Calculated properties

NbBr5 (No. 2) / revPBE (remark: it relaxed far from the starting structure) / atomic volume: 65.5 A^3/atom [experiment: volume = 30.28 Å³/atom (215 K, diffraction)]
monoclinic MoO2 (P21/c) / revTPSS / atomic volume: 11.0 A^3/atom [experiment: volume = 10.83 Å³/atom (diffraction)]
CdI2-type GeI2 (P-3m1) / revPBE+D3 / atomic volume: 34.4 A^3/atom [experiment: GeI2 (P-6m2): volume = 32.94 Å³/atom (diffraction)]
K2Cd(CN)4 (No. 227) / vdW-DF3-opt2 / atomic volume: 23.7 A^3/atom [experiment: volume = 24.06 Å³/atom (diffraction)]
orthorhombic BaBr2 / r²SCANh / atomic volume: 34.6 A^3/atom [experiment: volume = 33.90 Å³/atom (diffraction)]
zircon-type TbVO4 / r²SCAN, at 300 K with vibrations / atomic volume: 13.5 A^3/atom [experiment: volume = 13.58 Å³/atom (diffraction)]
CdCl2-type CoCl2 (No. 166) / r²SCAN+U+rVV10 / atomic volume: 20.9 A^3/atom [experiment: volume = 21.09 Å³/atom (diffraction)]
monoclinic ZnAs2 / vdW-DF2 / atomic volume: 26.7 A^3/atom [experiment: volume = 23.29 Å³/atom (diffraction)]
Co2Si (Pnma) / rev-vdW-DF2 / atomic volume: 10.5 A^3/atom [experiment: volume = 10.89 Å³/atom (diffraction)]
La2O2Te (No. 139) / revPBE / atomic volume: 23.1 A^3/atom [experiment: volume = 22.26 Å³/atom (diffraction)]
t-Na3PS4 / RPBE / atomic volume: 23.6 A^3/atom [experiment: volume = 21.44 Å³/atom (300 K, diffraction)]
Li2GeO3 (Cmc21) / PBE+D3 / atomic volume: 10.6 A^3/atom [experiment: volume = 10.66 Å³/atom (diffraction)]
Tl6SeI4 (No. 128) / rev-vdW-DF2 / atomic volume: 37.5 A^3/atom [experiment: volume = 37.04 Å³/atom (diffraction)]
TmZn (No. 221) / LAK / atomic volume: 22.3 A^3/atom [experiment: volume = 21.70 Å³/atom (diffraction)]
CuSO4 (No. 62) / vdW-DF-cx / atomic volume: 11.4 A^3/atom [experiment: volume = 11.30 Å³/atom (diffraction)]
rock-salt YbS (No. 225) / optB88-vdW / atomic volume: 21.5 A^3/atom [experiment: volume = 22.87 Å³/atom (diffraction)]
Na2SO4-V / LDA / atomic volume: 11.8 A^3/atom [experiment: volume = 12.67 Å³/atom (diffraction)]
pyrochlore Yb2Ti2O7 / LDA / atomic volume: 11.0 A^3/atom [experiment: volume = 11.48 Å³/atom (293 K, diffraction)]
UAl3 (Pm-3m) / revPBE / atomic volume: 19.8 A^3/atom [experiment: volume = 19.23 Å³/atom (diffraction)]
skutterudite RhSb3 / r²SCANh / atomic volume: 24.9 A^3/atom [experiment: volume = 24.59 Å³/atom (diffraction)]
TiCl4 (No. 14) / revPBE+D3 / atomic volume: 28.8 A^3/atom [experiment: volume = 29.62 Å³/atom (150 K, diffraction)]
Be2(BO3)(OH) (Pbca) / revPBE / atomic volume: 8.8 A^3/atom [experiment: volume = 8.25 Å³/atom (diffraction)]
herzenbergite (SnS) / vdW-DF2 / atomic volume: 29.6 A^3/atom [experiment: volume = 24.54 Å³/atom (diffraction)]
Ce3Ga3Ge2O10S3 (No. 190) / optB86b-vdW / atomic volume: 15.6 A^3/atom
FeB-type TiSi (No. 62) / LAK / atomic volume: 15.0 A^3/atom
n = 2 Ruddlesden–Popper Sr3Ti2O7 / BEEF-vdW / atomic volume: 13.3 A^3/atom [experiment: volume = 12.92 Å³/atom (diffraction)]
3R-ZrCl2 / r²SCAN-L / atomic volume: 22.3 A^3/atom [experiment: volume = 21.33 Å³/atom (diffraction)]
V6O13 (No. 12) / BLYP / atomic volume: 12.0 A^3/atom [experiment: volume = 11.49 Å³/atom (diffraction)]
delafossite CuAlO2 (No. 166) / HSE06+D3 / atomic volume: 9.7 A^3/atom [experiment: volume = 10.04 Å³/atom (diffraction)]
half-Heusler HfPdSn (No. 216) / r²SCAN / atomic volume: 21.1 A^3/atom [experiment: volume = 20.83 Å³/atom (diffraction)]
NiWO4 (No. 13) / LDA / atomic volume: 10.0 A^3/atom [experiment: volume = 10.65 Å³/atom (diffraction)]
D023 ZrAl3 / HSE06 / atomic volume: 17.2 A^3/atom [experiment: volume = 17.34 Å³/atom (diffraction)]